Calculated properties

Crystal, Symmetry, System, Theory, Remark, Result, measured
stannite CdCu₂SnTe₄, -, -, GW (G0W0@r2SCAN), -, calculated smallest direct gap 0.287 eV, -
Li4SnSiS6, Cm, -, HSE, -, calculated smallest direct gap 3.663 eV, -
C₂LiS₂, C2/m, -, r2SCAN+D3(BJ), -, calculated smallest direct gap 1.536 eV, -
Lu3GaO6, Cmc21, at 12 GPa, PBEsol0, -, calculated smallest direct gap 6.073 eV, -
rhombohedral barium bismuthate, -, -, HSE03, doubtful: the cell's symmetry or starting geometry may have kept it from a lower structure, calculated smallest direct gap 1.667 eV, -
wurtzite InP, P63mc, +1.5% uniaxial strain along [1-100], r2SCAN0, -, calculated smallest direct gap 2.373 eV; strain energy per atom 1.755 meV atom⁻¹; axial stress under uniaxial loading (tensile positive) 1.497 GPa, "InP (P63mc): band gap = 1.42 eV (nanostructure, 300 K, photoluminescence)"
bismuth oxyselenide, I4/mmm, at 7.5 GPa, r²SCAN, -, calculated smallest direct gap 1.947 eV, -
RbIF, I4/mmm, -, HSE, -, calculated smallest direct gap 2.744 eV, -
KRbCdZn2Se4, Cm, -, DD-RSH-CAM+SOC, -, calculated smallest direct gap 2.849 eV, -
CuPS₃, P4₂/mnm, at 6 GPa, r²SCAN, -, calculated smallest direct gap 1.391 eV, "CuPS3 (P42/mnm) at ambient pressure: band gap = 2.2 eV (298 K, UV-vis diffuse reflectance)"
BaO, P63mc, -, LDA (VWN), -, calculated smallest direct gap 2.353 eV, "BaO (NaCl type, Fm-3m): smallest direct gap = 3.98 eV (single crystal, 2 K, direct gap at X point)"
Ag₂Al₂SSe₂Te, C2, (001) plane strained biaxially by +0.5%, mBEEF, -, calculated smallest direct gap 1.971 eV, -